Q: What does LDA+U+SOC give for UO₂Br [No. 63] (uniaxial strain ∥ [100]: +1.6%)?
A: The net magnetic moment μ is 0.05 μ_B/atom.

In experiments on Fe3Sn2 (R-3m) at ambient pressure, the net moment is 1.18 μB/atom (roughly, at 5 K).
Task: estimate the mBEEF result for Fe₃Sn₂ [No. 166] (external pressure of 3 GPa).
Answer: net magnetic moment μ 1.34 μ_B/atom

Q: What does DFT (PBEsol) give for FePd₂Ni₅ [No. 139]?
A: The net magnetic moment μ is 0.80 μ_B/atom.

Task: estimate the N12 result for CuPbF6 [R-3].
Answer: net magnetic moment μ 0.12 μ_B/atom

Task: estimate the DFT-LDA result for Mn₅Au₃ [No. 123] (remark: not the ground state).
Answer: net magnetic moment μ 2.10 μ_B/atom

Q: What does mBEEF give for Y₃MnAl₃SiGe [No. 174] (AFM stacking of FM (10-11) layers)?
A: The net magnetic moment μ is 0.00 μ_B/atom.

As measured, Ni (Fm-3m) has a saturation moment per atom of 0.6 μB (bulk).
Q: What does r2SCAN meta-GGA give for fcc nickel?
A: The net magnetic moment μ is 0.72 μ_B/atom.

Q: What does optB88-vdW give for Ru₄CoAu₄ [No. 139] (biaxially strained by -3.6% in the (100) plane, cell otherwise fixed)?
A: The net magnetic moment μ is 0.31 μ_B/atom.

Task: estimate the r2SCAN meta-GGA result for Rb₂MnFeC₆N₆ [No. 225] (lattice parameters set to Cs₂MnFeC₆N₆ values) (remark: doubtful: a control may not isolate what it is meant to, or may not be quite as described).
Answer: net magnetic moment μ 0.31 μ_B/atom

Q: What does r²SCAN+SOC give for CoAl₅ [No. 164] (lattice parameters set to PtAl₅ values)?
A: The net magnetic moment μ is 0.13 μ_B/atom.

Q: What does r²SCAN-L give for PrRuSi [P4/nmm] (remark: 4f moments left out)?
A: The net magnetic moment μ is 0.00 μ_B/atom.

Q: What does DFT-LDA give for MnIrO₄ [No. 4] (lattice parameters set to MnCoO₄ values)?
A: The net magnetic moment μ is 0.37 μ_B/atom.

Q: What does DFT (PBEsol) give for Fe3CoAl4 [P4/mmm]?
A: The net magnetic moment μ is 0.22 μ_B/atom.

Q: What does DFT (PBEsol) give for MnCo₂InN [No. 123]?
A: The net magnetic moment μ is 0.71 μ_B/atom.

Task: estimate the MN15-L result for Mo2InGaO8 [Imm2] (at 5 GPa).
Answer: net magnetic moment μ 0.17 μ_B/atom

Q: What does DFT (PBEsol) give for TaNbCo₄ [No. 164] (P-3m1 configuration, 62% heteroatomic pairs)?
A: The net magnetic moment μ is 0.17 μ_B/atom.

Q: What does r2SCAN meta-GGA give for KTmS₂ [No. 166]?
A: The net magnetic moment μ is 0.50 μ_B/atom.

Q: What does DFT (PBEsol) give for TiMnFePt [Pmmm] (+1.2% uniaxial strain along [001])?
A: The net magnetic moment μ is 1.09 μ_B/atom.

Task: estimate the HISS result for IrCo₆Ni₅ [No. 65] (under uniaxial strain of +4.5% in the [001] direction, other dimensions fixed) (remark: doubtful: the run may have ended in a false, metastable or unconverged electronic or spin state).
Answer: net magnetic moment μ 1.41 μ_B/atom

Task: estimate the MS-PBEl result for Co₅Al [No. 189] (biaxially strained by +2% in the (0001) plane, cell otherwise fixed).
Answer: net magnetic moment μ 1.35 μ_B/atom

Q: What does MVS give for GdO₂ [No. 12]?
A: The net magnetic moment μ is 2.33 μ_B/atom.

Q: What does PBEsol+SOC give for Gd4BiSbO4 [P4/mmm]?
A: The net magnetic moment μ is 2.77 μ_B/atom.

Q: What does HSE06 hybrid DFT give for FeCu₃C₆N₆ [No. 162] (-0.5% (11-20) biaxial strain)?
A: The net magnetic moment μ is 0.06 μ_B/atom.

Q: What does DFT-LDA give for MnCoSn₂ [No. 191] (magnetic configuration: parallel)?
A: The net magnetic moment μ is 0.47 μ_B/atom.